Simulation summary

## stishovite (SiO<sub>2</sub>) [P4<sub>2</sub>/mnm, #136], (110) surface, slab thickness = 11.9 Å
r²SCAN results
mean distance to the nearest neighbour: 1.725 Å
distance between the film's outermost nuclei: 11.31 Å
shortest distance between two atoms: 1.664 Å

## (11-20) NaYF<sub>4</sub> surface [R-3m, #166], slab thickness = 7.7 Å
LDA results
mean distance to the nearest neighbour: 2.158 Å
distance between the film's outermost nuclei: 5.874 Å
shortest distance between two atoms: 2.087 Å

## NbZrCN [P4/mmm], neutral N vacancy, 32-atom cell, from the pure elements
MACE-MPA-0 (machine-learned potential) results
formation energy: 2.8 eV

## Sn<sub>4</sub>S<sub>5</sub>Se<sub>3</sub>, two-dimensional structure
GGA-PBEsol results
remark: doubtful
ionization potential: 6.2 eV

## (010) FePdNi surface [Imm2, #44], slab thickness = 7.0 Å
GGA-PBEsol results
surface energy: 2.4 J/m²

## MgZn3O4 [Amm2], (010) surface, 7.9 Å film
GGA-PBE results
electron affinity: 5.8 eV

## (10-10) δ′-NbN surface, slab thickness = 7.7 Å
GGA-PBEsol results
density of states within about 0.2 eV of the Fermi level: 0.477 states/eV per atom

## AlOF [Pmmn, #59]
PBE0@PBE results
calculated smallest direct gap: 8.124 eV

## CdZnO<sub>2</sub> [P3m1, #156], Mn incorporated on the Zn sublattice (Mn<sub>Zn</sub>) (site 2 of 3), site fraction 1/9
LDA+U results
remark: doubtful: the moment doesn't fit the electron count, so bands are partly filled on this k-mesh
net spin moment of the cell: 4.875 μB
largest spin moment on one atom: 4.457 μB

## ZrCuSiAs [P4/nmm, #129]
rev-vdW-DF2 results
density of states within about 0.4 eV of the Fermi level: 0.213 states/eV per atom

## (11-20) AuGaSeTe surface [R3m, #160], slab thickness = 6.4 Å
GGA-PBEsol results
mean distance to the nearest neighbour: 2.472 Å
distance between the film's outermost nuclei: 4.960 Å
shortest distance between two atoms: 2.359 Å

## ZrSn<sub>3</sub>S<sub>8</sub> [R-3m, #166]
MACE-MPA-0 (machine-learned potential) results
elastic constant C44: 19.72 GPa
Poisson's ratio (Hill average): 0.247

## Ba<sub>2</sub>ZrTiO<sub>6</sub> [P4mm, #99], N incorporated on the O sublattice (N<sub>O</sub>) (next to 1 Ti and 1 Zr), 16.7% N doping
GGA-PBE results
lattice constant a: 5.849 Å
lattice constant c: 4.276 Å
mean distance from the doped site to its 2 nearest neighbours: 2.119 Å
change in volume per atom: 2.005 %

## TiOsP [P-62m, #189], Nb incorporated on the Ti sublattice (Nb<sub>Ti</sub>), 11.1% Nb doping
GGA-PBEsol results
density of states within about 0.4 eV of the Fermi level: 0.600 states/eV per atom

## Na<sub>2</sub>BrCl [P4/mmm, #123]
PET-OMAD-S (machine-learned potential) results
energy of mixing from NaCl and NaBr in the Fm-3m structure: 11.22 meV/atom

## (001) orthorhombic LiMgN surface, slab thickness = 10.0 Å
GGA-PBEsol results
mean distance to the nearest neighbour: 2.010 Å
distance between the film's outermost nuclei: 9.311 Å
shortest distance between two atoms: 1.797 Å

## Nb<sub>5</sub>S<sub>8</sub> [C2/m, #12]
PBE+D3(BJ) results
volume: 17 Å³ per atom

## InGa<sub>3</sub>Se<sub>4</sub> [Cm, #8]
PBE+D3(BJ) results
lattice constant a: 16.27 Å
lattice constant b: 3.838 Å
lattice constant c: 6.655 Å
β of the conventional cell: 98.01 °

## Gd<sub>3</sub>InN [Pm-3m, #221]
GGA-PBE results
remark: doubtful
density of states within about 0.4 eV of the Fermi level: 0.788 states/eV per atom
spin polarisation near the Fermi level: -49.26 %

## CoNiGeSi [P2<sub>1</sub>/m, #11]
GGA-PBEsol results
volume: 12 Å³ per atom

## (10-10) ScHf<sub>3</sub> surface [P6<sub>3</sub>/mmc, #194], slab thickness = 11.1 Å
GGA-PBEsol results
calculated band gap: 0.0 eV

## CrSi2-type HfSn<sub>2</sub>
PET-MAD-S 1.6 (machine-learned potential) results
formation energy: -0.3 eV per atom

## Mg<sub>3</sub>Zn<sub>2</sub>O<sub>5</sub> [C2/m, #12], neutral vacancy on the Zn sublattice (V<sub>Zn</sub>), calculated in a cell of 30 atoms
GGA-PBE results
mean outward shift of the defect site's first shell of neighbours: 0.132 Å
largest shift of a host atom: 0.162 Å

## Al<sub>3</sub>As<sub>2</sub>Sb [P3m1, #156], neutral vacancy on the Sb sublattice (V<sub>Sb</sub>) (site 2 of 2), supercell size: 36 atoms, reference: pure elements
GGA-PBE results
formation energy: 2.7 eV

## Hf<sub>2</sub>Ti<sub>2</sub>CN<sub>3</sub> [R3m, #160], neutral vacancy on the Hf sublattice (V<sub>Hf</sub>) (next to 6 N), supercell size: 32 atoms, reference: pure elements
GGA-PBE results
remark: doubtful: it includes the strain energy of another functional's geometry
formation energy: 2.7 eV

## In<sub>4</sub>Ga<sub>2</sub>As<sub>3</sub>P<sub>3</sub> [P1, #1]
GGA-PBEsol results
remark: doubtful: it relaxed to a cell whose proportions differ from the given one's by over 8%
mean electron effective mass: 0.02 electron masses

## ScAlTaNbO<sub>8</sub> [Cm, #8]
LDA results
formation energy: -3.4 eV per atom

## SnSi<sub>2</sub> [Cm, #8], neutral vacancy on the Si sublattice (V<sub>Si</sub>) (next to 2 Si and 2 Sn), 30-atom host supercell, Sn-rich regime
GGA-PBEsol results
remark: doubtful: it includes the strain energy of another functional's geometry
formation energy: 2.7 eV

## (110) B2 AlRu surface, slab thickness = 10.6 Å
RPBE results
calculated band gap: 0.0 eV
expt.: bulk AlRu (Pm-3m): band gap 0 eV (metallic, no gap)

## PbCaH<sub>4</sub> [Pmn2<sub>1</sub>, #31]
GGA-PBEsol results
lattice constant a: 3.616 Å
lattice constant b: 5.797 Å
lattice constant c: 7.083 Å
density: 5.622 g/cm³
mean distance to the nearest neighbour: 2.278 Å
shortest distance between two atoms: 2.179 Å

## PdTe2 [P-3m1], (10-10) surface, 10.5 Å film
GGA-PBEsol results
mean distance to the nearest neighbour: 2.639 Å
distance between the film's outermost nuclei: 9.096 Å
shortest distance between two atoms: 2.631 Å

## monoclinic GaAlO3 [C2/m], (100) surface, 11.7 Å film
GGA-PBEsol results
surface energy: 0.8 J/m²